{"compound": "S", "space_group": "Cmcm", "system": "at 1.5 GPa", "method": "PET-MAD-S 1.6+D3(BJ) (machine-learned potential)", "volume per atom [Å^3/atom]": 22.2, "expt.": "S (Fddd) at ambient pressure: volume = 25.78 Å³/atom (diffraction)"}
{"compound": "tantalum selenide (Ta2Se)", "space_group": "P4/nmm", "system": "under biaxial strain of -3% in the (001) plane", "method": "BEEF-vdW", "volume per atom [Å^3/atom]": 19.3, "expt.": "unstrained Ta2Se (P4/nmm): volume = 18.67 Å³/atom (diffraction)"}
{"compound": "Se3Te3TiZr2", "space_group": "P3m1", "method": "r2SCAN+rVV10", "volume per atom [Å^3/atom]": 26.9}
{"compound": "scandium niobium nitride (ScNbN2)", "space_group": "P-3m1", "method": "GGA-PBEsol", "volume per atom [Å^3/atom]": 10.7}
{"compound": "cobalt ruthenium arsenide (CoRuAs2)", "space_group": "P2_1/m", "method": "GGA-PBEsol", "volume per atom [Å^3/atom]": 14.1}
{"compound": "Nb7Co6", "space_group": "R-3m", "system": "-1% uniaxial strain along [1-100]", "method": "GGA-PBEsol", "volume per atom [Å^3/atom]": 13.7}
{"compound": "V-Pd-Pt compound V3Pd2Pt", "space_group": "P4/mmm", "system": "+0.8% [110] uniaxial strain", "method": "mBEEF", "volume per atom [Å^3/atom]": 13.7}
{"compound": "Nb3Si5C8", "space_group": "P3m1", "system": "at 9 GPa", "method": "r²SCAN", "volume per atom [Å^3/atom]": 11.4}
{"compound": "yttrium bismuth antimonide (Y4BiSb3)", "space_group": "Cmmm", "method": "r²SCAN", "volume per atom [Å^3/atom]": 30.3}
{"compound": "BGa4P5", "space_group": "R3m", "system": "at 3 GPa", "method": "r2SCAN+D3(BJ)", "volume per atom [Å^3/atom]": 17.8}
{"compound": "Ag-Cu-Au-Sn compound AgCuAu3Sn3", "space_group": "P3m1", "system": "under biaxial strain of -3% in the (10-10) plane", "method": "GGA-PBEsol", "volume per atom [Å^3/atom]": 20.5}
{"compound": "vanadium tin oxide (V2SnO6)", "space_group": "P-31m", "system": "moments aligned ferromagnetically", "method": "r²SCAN", "volume per atom [Å^3/atom]": 10.4}
{"compound": "Ti-Ta-Cr compound Ti2TaCr", "space_group": "P4/mmm", "method": "r²SCAN", "volume per atom [Å^3/atom]": 15.7}
{"compound": "Sc-Ag-Zn compound Sc2AgZn", "space_group": "Pmma", "system": "under biaxial strain of +1% in the (001) plane", "method": "GGA-PBEsol", "volume per atom [Å^3/atom]": 18.9}
{"compound": "C4Cl3CoO4Pb", "space_group": "R3", "method": "DFT-LDA", "volume per atom [Å^3/atom]": 18.2}
{"compound": "delafossite ScCuO2", "space_group": "R-3m", "system": "+4.5% biaxial strain in the (0001) plane", "method": "r2SCAN-L", "volume per atom [Å^3/atom]": 13.7, "expt.": "unstrained ScCuO2 (R-3m): volume = 12.75 Å³/atom (diffraction)"}